DFT results

Crystal & Space group & System & Method & Remark & Result & experimental value \\
\hline
NiCu4 & R-3m & - & GGA-PBEsol & - & electronic DOS in a window of about ±0.2 eV centered on the Fermi energy 0.471 states/eV per atom & - \\
HfZr3O8 & Amm2 & +1.5% biaxial strain in the (001) plane, other dimensions held & PET-OMAD-S+D3(BJ) (machine-learned potential) & - & E_strained − E_unstrained 8.729 meV/atom; mean in-plane stress σ∥ (positive = tensile) 8.386 GPa & - \\
BiSb3SeTe5 & Cm, monoclinic & - & HSE06@PBE & doubtful: the gap is so narrow that the bands may be crossed or inverted & calculated Eg 0.0 eV & - \\
PtCoNiAl & P4mm, tetragonal & keeping the TiCoNiAl lattice & r²SCAN & - & electronic DOS in a window of about ±0.2 eV centered on the Fermi energy 0.882 states/eV per atom; average Fermi velocity 2.832 10⁵ m/s; electron spin polarization in an energy window around EF -52.47 %; highest spin moment of any atom 1.704 Bohr magnetons & - \\
lithium gallium disulfide & P3m1, trigonal & - & GGA-PBE & - & atomic volume 21 Å³/atom & LiGaS2 (Pna21): volume = 20.01 Å³/atom (diffraction) \\
BiAlO3 & I4/mcm, tetragonal & - & HSEsol & - & calculated Eg 2.6 eV & - \\
Au10SnBi & C2 & -0.8% uniaxial strain along [100] & GGA-PBEsol & - & electronic DOS in a window of about ±0.4 eV centered on the Fermi energy 0.307 states/eV per atom & - \\
HfTa2TiSi4 & Pmm2, orthorhombic & - & GGA-PBE & - & electronic DOS in a window of about ±0.2 eV centered on the Fermi energy 0.415 states/eV per atom & - \\
Si & Ia-3 & +3% biaxial strain in the (001) plane, other dimensions held & GGA-PBE & - & E_strained − E_unstrained 20.09 meV/atom; mean in-plane stress σ∥ (positive = tensile) 5.580 GPa & - \\
Tl2TeCl6 & Fm-3m, cubic & biaxial ε∥ = +1.5%, (001) plane & PW91 & - & calculated Eg 2.1 eV & - \\
wurtzite aluminum monophosphide & - & under uniaxial strain of -1% in the [1-100] direction & BLYP & - & E_strained − E_unstrained 0.843 meV/atom; longitudinal stress in uniaxial tension (+) or compression (−) -1.233 GPa & - \\
titanium nickelide & P-6m2, hexagonal & external pressure of 7.5 GPa & PW91+SOC & - & electronic DOS in a window of about ±0.2 eV centered on the Fermi energy 1.274 states/eV per atom; average Fermi velocity 2.398 10⁵ m/s & - \\